DFT results

PBEsol gives Ga8As7P [P3m1] (-2.4% biaxial strain in the (0001) plane, other dimensions held) a ΔE vs. the undeformed cell of 15.45 meV atom⁻¹ and an average in-plane stress (tensile positive) of -4.879 GPa.
PBEsol0 gives cubic lead titanate a theoretical smallest direct gap of 3.435 eV.
PBEsol predicts that Ga₃AlN₄ [P-43m] ((001) plane strained biaxially by +1%) has a ΔE vs. the undeformed cell of 1.707 meV atom⁻¹ and an average in-plane stress (tensile positive) of 2.517 GPa.
MACE-MPA-0 (machine-learned potential) gives marcasite-type iron diselenide (+3% strain along [001], no Poisson relaxation) a ΔE vs. the undeformed cell of 7.052 meV atom⁻¹ and a uniaxial stress σ (positive in tension) of 4.641 GPa.
PBE predicts that Zn₃Sb₂O₈ [C2/c] has an average of the 4 shortest interatomic distances from the Sb site of 1.910 Å.
PBE gives WMoCo₆ [P-6m2] (-2% strain applied along the [0001] axis) an electronic density of states near the Fermi level (within about 0.2 eV) of 0.686 states/eV per atom, a spin polarization near the Fermi level of -19.75 %, a largest local magnetic moment (spin contribution) of 0.365 μB, a ΔE vs. the undeformed cell of 6.917 meV atom⁻¹ and a uniaxial stress σ (positive in tension) of -9.218 GPa.
PET-MAD-S 1.6 (machine-learned potential) predicts that AlW₂Mo₃ [Pm] (+2% biaxial strain in (100), no Poisson relaxation) has a ΔE vs. the undeformed cell of 19.63 meV atom⁻¹ and an average in-plane stress (tensile positive) of 9.763 GPa.
PET-OMat-S (machine-learned potential) predicts that C11b tungsten disilicide (+1% strain applied along the [001] axis) has a ΔE vs. the undeformed cell of 1.801 meV atom⁻¹ and a uniaxial stress σ (positive in tension) of 4.235 GPa.
r²SCAN+rVV10 gives cubic perovskite YAlO3 [Pm-3m] a theoretical VBM–CBM gap of 3.4 eV.
LDA predicts that Pd₂TiNiGe₂ [P-6m2] has an electronic density of states near the Fermi level (within about 0.2 eV) of 0.698 states/eV per atom.
BLYP predicts that Zr₂SbAs₃S₁₂ [Pm] (remark: doubtful) has a hole effective mass mh* harmonically averaged over directions of 0.975 m₀.
r²SCAN+D3(BJ) predicts that SnSSe [Cm] (-1% biaxial strain in the (001) plane) has a hole effective mass mh* harmonically averaged over directions of 0.443 m₀, a ΔE vs. the undeformed cell of 1.278 meV atom⁻¹ and an average in-plane stress (tensile positive) of -0.797 GPa.
PBE predicts that ZrVTi₂Si₄ [Pmm2] has a volume per atom of 16 A^3/atom.
PBE predicts that Ba₃HfTi₂O₉ [Pmm2] ((100) plane strained biaxially by +1.2%) has a maximum distance from Ba to its first-shell neighbors of 3.060 Å and an ε⊥ (normal to the (100) plane) of -0.704 %.
PBE+D3(BJ) gives InGe2TaTe8 [Cm] (-0.75% uniaxial strain along [010]) a volume per atom of 28 A^3/atom.
In the lab, HgTe (F-43m) shows a volume of 33.50 Å³/atom (diffraction). PBE gives HgTe [F-43m] a volume per atom of 37 A^3/atom.